First-principles data

formula	space group	system	method	remark	result	experiment
PdCd2Cu2Au2	Pmm2	1 + 1 superlattice	PET-MAD-S 1.6 (machine-learned potential)	-	formation energy from the elements -0.1 eV atom⁻¹	-
ZnAuPt2Sr4	No. 187	-	PBEsol	-	cell volume per atom 33 Å3/atom	-
Rh2La2B2CN	No. 99	1/1 superlattice	rev-vdW-DF2	-	density of states within about 0.4 eV of the Fermi energy 0.348 states/eV per atom	-
BiSbNb2O8	No. 8	1/1 superlattice	r2SCAN	-	D_calc 6.415 g/cm³; average nearest-neighbor distance 1.994 Å; lattice constant a 15.16 Å; unit-cell parameter b 3.899 Å; c lattice constant 5.647 Å; β angle of the conventional unit cell 92.09 deg	-
Ga2Al2Co2Mn	No. 99	1/1 superlattice	MVS	-	net magnetization 0.4 μ_B/atom	-
Ni6MoNb	No. 187	1/1 superlattice	r2SCAN+rVV10	doubtful: it includes the strain energy of another functional's geometry	formation energy from the elements -0.1 eV atom⁻¹	-
Cu2SrO2	No. 141	-	rSCAN	doubtful: the result may owe much to the strain of another method's geometry	electron band mass 1.26 m_e	-
MnP-type iridium monosilicide	-	-	SCAN	doubtful: it includes the strain energy of another functional's geometry	formation energy from the elements -0.7 eV atom⁻¹	formation enthalpy -133.89 kJ/mol
AlAgCo2	No. 123	-	HSE06	doubtful: it includes the strain energy of another functional's geometry	formation energy from the elements 0.0 eV atom⁻¹	-
PtIrCaGe2	No. 129	-	r2SCAN	-	formation energy from the elements -0.8 eV atom⁻¹	-
CuNiPtFe	No. 119	-	WC	-	net magnetization 1.0 μ_B/atom	-
YLa3O	Pm-3m	-	SevenNet-l3i5 (machine-learned potential)	-	cell volume per atom 28 Å3/atom	-
SnMgPAs	No. 9	-	HSE06	-	calculated band gap 1.7 eV	-
TiHfCl6	No. 162	-	r2SCAN+D3(BJ)	doubtful: the k-mesh, or the interpolation on it, may be too coarse	net magnetization 0.1 μ_B/atom	-
Ga3Al3Rh4Ir2	No. 47	2/2 superlattice	PET-OMat-S (machine-learned potential)	-	cell volume per atom 14 Å3/atom	-
PbSnIr2	No. 187	-	MS2	-	density of states within about 0.4 eV of the Fermi energy 0.468 states/eV per atom	-
MnCrAsP	No. 4	2/2 superlattice	HSE12	-	net magnetization 1.1 μ_B/atom	-
USbTe	P4/nmm	-	WC	-	net magnetization 0.8 μ_B/atom	saturation moment per atom 0.6433 μB (2 K, vibrating-sample magnetometry)
Pb4Ca2Te3Se3	No. 47	1/1 superlattice	HSE06	-	calculated band gap 1.3 eV	-
SnY	No. 63	-	r2SCAN	-	lattice constant a 4.495 Å; unit-cell parameter b 11.42 Å; c lattice constant 4.291 Å; D_calc 6.259 g/cm³; average nearest-neighbor distance 3.064 Å; mean nearest-neighbour (NN) distance of tin for a coordination number of 9 3.178 Å	-
VFePt2	P4/mmm	-	rMS-RPBEl	doubtful: it includes the strain energy of another functional's geometry	formation energy from the elements -0.6 eV atom⁻¹	-
tetragonal LaVO4	I41/amd	-	B3PW91	-	calculated band gap 4.8 eV	LaVO4 (monoclinic monazite, P21/c): band gap 3.5 eV (powder)
YPt2B2C	I4/mmm	-	HSE06	-	density of states within about 0.4 eV of the Fermi energy 0.258 states/eV per atom	-
CdZnRu4Y6	No. 123	1/1 superlattice	PET-OMAD-S (machine-learned potential)	-	B_0 87 GPa	-